Computed values

compound  space group  system  theory  remark  result  experiment
MoSCl  F-43m  -  HSE06  -  calculated smallest direct band-gap energy E_g,dir 1.86 eV  -
VB2O5  #38  -  r²SCAN+U  -  maximum local moment m_max 0.72 μB; magnetization 0.00 T; lowest energy among non-FM spin configurations, referenced to FM -16 meV per magnetic atom  -
α-GaCuO2  -  temperature: 300  Boltzmann equation in r²SCAN  -  orientation-averaged phonon thermal conductivity at room temperature from r²SCAN Boltzmann transport calculations 29.63 W/(m K); r2SCAN phonon thermal conductivity κ_ph in the direction of poorest heat conduction at room temperature 23.0 W/(m K); κ_ph anisotropy ratio (max/min, 300 K, r2SCAN-BTE) 1.86; ⟨Γ/ω⟩ (phonon BTE, r2SCAN, 300 K) 1.65 %; relative coherence contribution to the lattice thermal conductivity at room temperature (BTE, r2SCAN) 0.48 %  -
SiC  #194  -  r²SCANh  -  atomic volume 10.9 Å^3/atom  SiC (51-layer polytype, R3m): volume 10.34 Å³/atom (diffraction)
B3O2F5  #9  -  r2SCAN  -  bulk modulus B_0 21 GPa  -
NiScAs  #216  -  r2SCAN  -  atomic volume 16.2 Å^3/atom  -
(SF3)(BF4)  P31  -  HSE06+D3  -  ΔH_f -2.29 eV/atom  (SF3)(BF4) (phase not stated): formation enthalpy -2025 kJ/mol (298 K)
Al4Ca3  #71  -  r2SCAN  -  mass density 2.14 g/cm³; energy above the convex hull of competing phases 54 meV atom⁻¹; E_coh 3.22 eV/atom; total DOS at the Fermi energy 0.43 per eV per atom  -
Ba4Zr2SnTeO12  R3  -  r²SCAN with independent particles and HSE06's gap, at long wavelengths  -  long-wavelength birefringence in the independent-particle approximation 0.025; zero-frequency IPA refractive index n(0) 2.16  -
KBaSb  P63/mmc  temperature: 300  Boltzmann equation in PET-MAD, on a structure that the potential relaxed and DFT didn't  -  directionally averaged lattice contribution to the thermal conductivity at room temperature (MLFF + BTE) 0.99 W/(m K); lattice thermal conductivity along the most conductive direction at room temperature from the Boltzmann transport equation with a machine-learned potential 1.14 W/(m K); lattice thermal conductivity along the least conductive direction at room temperature (BTE, machine-learned potential) 0.92 W/(m K); κ_ph anisotropy ratio (max/min, 300 K, MLFF + BTE) 1.23; directionally averaged lattice thermal conductivity κ_L of the isotopically pure crystal at room temperature from the phonon BTE with an ML potential 1.00 W/(m K); average fractional linewidth Γ/ω at room temperature from the phonon BTE with an ML potential 3.66 %  -
La3PdGa3Si2  P-62m  (20-21) surface  r2SCAN  -  surface energy 1.16 J/m²  -
LaMg2NbN4  Pmn21  -  r2SCAN  -  clamped-ion permittivity ε_∞ computed with the r2SCAN functional 5.67  -
Mn7Co3O11  #4  -  r²SCAN+U  the magnetic order is undecided  magnetic moment 0.14 μB/atom  -
CuNa5Sb2  #51  -  r²SCAN with independent particles and HSE06's gap, where absorption reaches 1 per μm  -  threshold energy hν for an absorption coefficient of 1 per micron 1.04 eV  -
NiSrH3  #221  -  r2SCAN  -  minimum plasma energy over polarizations 4.90 eV; ratio of the second-largest to the largest principal plasma energy 1; flat-surface solar absorptance 44 %; light transmittance τ_v of a layer of thickness 10 nm under daylight illumination 77 %; plasmonic quality factor −ε_1/ε_2 at 633 nm 0.00; spectral reflectance at 633 nm 4 %  -
TiZnN2  #156  -  r2SCAN  -  ΔH_f -1.02 eV/atom  -
Zr2NbC3  P63/mmc  -  r2SCAN  -  mass density 6.96 g/cm³; E_coh 7.63 eV/atom; total DOS at the Fermi energy 0.50 per eV per atom  -
Sc10TaNb9O40  C2  -  r²SCAN, of the electrons alone, at long wavelengths  -  birefringence δ 0.083; index of refraction (n) 2.273  -
Al4Pd  #68  -  r²SCAN, from the optical spectrum  -  ħω_p (Drude) 6.89 eV  -
Al2BeGeN4  #82  -  r2SCAN  -  mass density 4.03 g/cm³; energy above the convex hull of competing phases 32 meV atom⁻¹; E_coh 5.41 eV/atom  -
NiLa2N2  #139  -  r2SCAN  -  calculated bandgap 0.00 eV  -
Sn2Al7GeSiSb7  #156  -  r²SCAN+rVV10  -  shear modulus of elasticity 33 GPa; Young's modulus of elasticity 83 GPa  -
Be8GeSi2As2Se7  #115  -  HSE06  -  calculated smallest direct band-gap energy E_g,dir 1.72 eV  -
ReZnSr2O6  #87  -  r2SCAN  -  mass density 7.00 g/cm³; energy above the convex hull of competing phases 17 meV atom⁻¹; E_coh 5.34 eV/atom; total DOS at the Fermi energy 0.21 per eV per atom  -